hexagonal H6LaNi2 (P6/mmm); r²SCAN; magnetic moment: 0.00 μB/atom
AgBaO2 (Cmcm); r²SCAN+rVV10, for the best-conducting or the mean polarisation; threshold energy for interband transitions to give ε″ = 1 (most conductive or averaged polarisation): 2.93 eV; lowest plasmon energy (best-conducting or mean polarization): 2.62 eV
CdCrS2 (I212121); HSE06; calculated energy band gap: 1.62 eV
CsBaP (P4/nmm); r²SCAN+rVV10; ρ_calc: 4.00 g/cc; cohesion energy: 3.06 eV atom⁻¹
InNZr2 MAX phase; r²SCAN; E_form: -1.22 eV atom⁻¹
gahnite (zinc aluminate); HSE06; average volume per atom: 9.4 Å^3/atom [experiment: volume 9.46 Å³/atom (diffraction)]
rhombohedral CaFNSr (R3m); r²SCAN, for one domain at 0 K; magnitude of d_33 along [001]: 1.2 pC/N
CaPb2F6 (Immm); r²SCAN; E_form: -3.10 eV atom⁻¹